BLYP run on monoclinic BaCN₂ (No. 12) finished: volume = 21.7 Å³ per atom
hybrid DFT (HSE06) run on tetragonal AgAuInBS₄ (No. 82) finished: energy of formation = -0.36 eV per atom
M06-HF run on Mg4CdZnO6 (P-3m1) finished: calculated smallest direct gap = 11.64 eV
hybrid DFT (HSE06) run on tetragonal Ag₂ZnZrTe₄ (No. 82) finished: calculated band gap = 1.46 eV
hybrid DFT (HSE06) run on cubic IrCo₇ (No. 225) finished: calculated band gap = 0.00 eV
optB88-vdW run on cubic LiGaGe (No. 216), fixed LiAlGe cell finished: density of states within about 0.2 eV of the Fermi level = 0.036 states/eV per atom
DFT-PBEsol run on tetragonal Al₃P₂As (No. 119), under biaxial strain of +1% in the (110) plane, other dimensions fixed finished: energy relative to the unstrained cell = 2.278 meV/atom, mean in-plane stress, positive in tension = 1.758 GPa
MACE-MPA-0+D3(BJ) (machine-learned potential) run on stannite-type Cu₂CdGeTe₄ finished: lowest optical phonon at the zone centre (negative if imaginary) = 38.85 cm⁻¹
hybrid DFT (HSE06) run on rhombohedral Sn₅Ge₂Si₃ (No. 160) finished: energy of formation = 0.19 eV per atom
HISS run on tetragonal BaMgAlSn₂ (No. 119) finished: volume = 28.1 Å³ per atom
DFT-PBEsol run on tetragonal AlPS₄ (No. 82) (remark: without LO-TO splitting) finished: top optical phonon = 541 cm⁻¹
r2SCAN+rVV10 run on orthorhombic GeTe (No. 31) finished: lowest optical phonon at the zone centre (negative if imaginary) = 41.95 cm⁻¹
DD-r2SCANH run on trigonal SP₂O₆F₂ (No. 147) finished: calculated smallest direct gap = 6.239 eV
DFT (LDA) run on full-Heusler LiIrGa₂ finished: volume = 13.3 Å³ per atom [measured: volume = 13.53 Å³/atom (diffraction)]
DFT-PBEsol run on rhombohedral Ag₂Ni₃As (No. 166) finished: density of states within about 0.2 eV of the Fermi level = 0.682 states/eV per atom, shear modulus (Hill average) = 58.49 GPa, Young's modulus (Hill average) = 156.9 GPa, elastic constant C11 = 222.3 GPa, elastic constant C12 = 122.5 GPa, elastic constant C13 = 124.5 GPa
SevenNet-0 (machine-learned potential) run on monoclinic FeNi₂Te₄ (No. 12) finished: shear modulus (Hill average) = 18.49 GPa, Young's modulus (Hill average) = 51.19 GPa, Poisson's ratio (Hill average) = 0.384, longitudinal speed of sound in a polycrystal = 3.495 km/s, transverse speed of sound in a polycrystal = 1.517 km/s, elastic Debye temperature = 187.4 K
DFT (r2SCAN) run on tetragonal ZrInSi₂ (No. 123), fixed ZrInAl₂ cell (remark: doubtful) finished: mean Fermi velocity = 6.775 10⁵ m/s
rigid-ion Morse (force field) run on orthorhombic BaCa₂ZnO₄ (No. 65) finished: elastic Debye temperature = 416.8 K
MS-PBEl run on trigonal CsKTiF₆ (No. 149) finished: calculated smallest direct gap = 5.394 eV
DFT (r2SCAN) run on trigonal Cs₂NaRhCl₆ (No. 164) finished: density = 3.375 g/cm³, mean distance to the nearest neighbour = 2.651 Å, lattice constant a = 7.256 Å, lattice constant c = 6.521 Å, mean distance from the Na site to its 6 nearest neighbours = 2.716 Å
r2SCAN+SOC run on tetragonal Pt₂AuAg₃ (No. 123), 3 GPa finished: density of states within about 0.2 eV of the Fermi level = 0.441 states/eV per atom
DFT (r2SCAN) run on monoclinic La₂Al₂Se₃S (No. 8) finished: volume = 24.5 Å³ per atom
PET-OMat-S (machine-learned potential) run on tetragonal Ti₂Pt₃ (No. 139) (remark: without LO-TO splitting) finished: top optical phonon = 260 cm⁻¹
hybrid DFT (HSE06) run on tetragonal La₃Ge (No. 139) finished: density of states within about 0.2 eV of the Fermi level = 0.936 states/eV per atom, mean Fermi velocity = 4.838 10⁵ m/s
DFT-PBEsol run on trigonal Ta₂Mo₄C₃N₃ (No. 156) finished: density of states within about 0.4 eV of the Fermi level = 0.381 states/eV per atom, shear modulus (Hill average) = 182.8 GPa, Young's modulus (Hill average) = 469.1 GPa, elastic constant C11 = 627.7 GPa, elastic constant C12 = 243.8 GPa, elastic constant C13 = 209.6 GPa
rVV10 run on hexagonal Ti₂Pd₂InGa (No. 187) finished: calculated band gap = 0.00 eV
RPA@r2SCAN run on tetragonal TaRuAl (No. 107) finished: energy of formation = -0.45 eV per atom
rVV10 run on P2Te2S (R-3m) finished: energy of formation = 0.10 eV per atom
mBEEF run on rhombohedral Na₂CuRhCl₆ (No. 146) finished: mean electron mass = 2.30 electron masses
PET-OMat-S (machine-learned potential) run on rhombohedral NaLi₂BiI₆ (No. 146), -1.5% biaxial strain parallel to (0001) finished: volume = 36.1 Å³ per atom
optPBE-vdW run on Ca2PtAuP2 (P-6m2) (remark: without LO-TO splitting) finished: top optical phonon = 283 cm⁻¹
r2SCAN+D4 run on monoclinic Cs₂TeSOF₄ (No. 8) finished: mean electron mass = 1.06 electron masses